Simulation summary

Calculations on Ti3Mo2Cu (P4/mmm) with HSE06 yield a theoretical band gap of 0.00 eV.
With PBEsol, we obtain for Tl$_{2}$InBi$_{3}$ (P4/mmm) a theoretical band gap of 0.00 eV.
With HSE06, we obtain for MnCuCo4Sn2 (P4/mmm) (remark: doubtful: the cell isn't fully relaxed) a theoretical band gap of 0.00 eV.
With WC, we obtain for Mg$_{2}$SnZnO$_{4}$ (P2/m) (at a pressure of 16 GPa) a theoretical band gap of 0.26 eV.
With HSE06, we obtain for Pb$_{2}$MgSe$_{3}$ (Immm) ((001) biaxial strain, ε = +3%) a theoretical band gap of 1.28 eV.
Calculations on Al$_{4}$InGaP$_{4}$As$_{2}$ (Cm) with r2SCAN yield a theoretical band gap of 1.79 eV.
With rev-vdW-DF2, we obtain for CuS2TaO7 (Cmcm) a theoretical band gap of 0.80 eV.
With r2SCANh, we obtain for Zn$_{5}$S$_{3}$Se$_{2}$ (R3m) ([0001] axis strained uniaxially by -1.5%) a theoretical band gap of 2.74 eV.
With r2SCAN, we obtain for MgCoZn$_{2}$O$_{6}$ (R3) (at a pressure of 5 GPa) a theoretical band gap of 0.00 eV.
With SOGGA, we obtain for CdZn$_{7}$O$_{8}$ (P3m1) ((11$\bar{2}$0) biaxial strain, ε = +2%) (remark: doubtful: the gap is so narrow that the bands may be crossed or inverted) a theoretical band gap of 0.09 eV.
Calculations on C$_{18}$H$_{8}$N$_{4}$O$_{2}$ (C2/m) (at a pressure of 2 GPa) with DSH yield a theoretical band gap of 3.33 eV.
Calculations on SrSn$_{2}$Se$_{3}$ (Immm) (uniaxial strain ∥ [010]: +2.4%, transverse dimensions constant) with HSE06 yield a theoretical band gap of 1.02 eV.
With HISS, we obtain for CoAg (P4/nmm) a theoretical band gap of 0.00 eV.
With evGW@r2SCAN, we obtain for C8H4N2 (P21/c) (at 3 GPa) a theoretical band gap of 5.68 eV.
With HSE06, we obtain for MgMoSe4 (P2/c) a theoretical band gap of 0.00 eV.
Calculations on Ir$_{2}$As$_{3}$N (P2$_{1}$) (keeping the Ir$_{2}$P$_{3}$N lattice) with HSE03 yield a theoretical band gap of 0.70 eV.
With HSE06, we obtain for CrPSiO (Pmc2$_{1}$) (remark: not the ground state) a theoretical band gap of 0.00 eV.
Calculations on Sr$_{2}$IrPt (R3m) (keeping the Sr$_{2}$IrNi lattice) with vdW-DF3-opt1 yield a theoretical band gap of 0.00 eV.
With HSE06, we obtain for InSn2Sb3 (Cmcm) a theoretical band gap of 0.00 eV.
With HSE06, we obtain for Mg$_{3}$Ga$_{2}$O$_{6}$ (R3m) a theoretical band gap of 4.22 eV.
Calculations on LiZrRhPb (F$\bar{4}$3m) with LDA (VWN) yield a theoretical band gap of 1.26 eV.
Calculations on MgNi$_{2}$Si$_{2}$ (Cmcm) with HSE06 yield a theoretical band gap of 0.00 eV.
Calculations on CsInCdCl$_{6}$ (P312) with HSE06 yield a theoretical band gap of 5.07 eV.
Calculations on MgCd$_{2}$Hg$_{2}$Se$_{5}$ (C2/m) with PBEsol yield a theoretical band gap of 0.00 eV.
With r2SCAN, we obtain for Zr$_{3}$RhFe$_{2}$Al$_{3}$ (P$\bar{6}$2m) a theoretical band gap of 0.00 eV.
Calculations on NaScAsH (P63mc) with EV93 yield a theoretical band gap of 0.88 eV.
With HSE06+D3(BJ), we obtain for NbF$_{4}$ (niobium(IV) fluoride) (I4/mmm) ((001) biaxial strain, ε = +2%) a theoretical band gap of 0.00 eV.
With r2SCAN, we obtain for CaPtSi$_{3}$ (Cmmm) a theoretical band gap of 0.00 eV. In the lab, CaPtSi3 (I4mm) shows a band gap of 0 eV (a metal, no gap).
With N12-SX, we obtain for LiICl2 (P63/mmc) a theoretical band gap of 2.15 eV.
Calculations on Zn$_{2}$GeSn$_{3}$O$_{6}$ (Cm) with HSE06 yield a theoretical band gap of 1.66 eV.
With PBEsol, we obtain for Mg$_{3}$ZnO$_{4}$ (Pmmm) ((100) biaxial strain, ε = -1%) a theoretical band gap of 2.97 eV.
With PBEsol, we obtain for antifluorite magnesium methanide ([111] axis strained uniaxially by +2%) a theoretical band gap of 0.65 eV.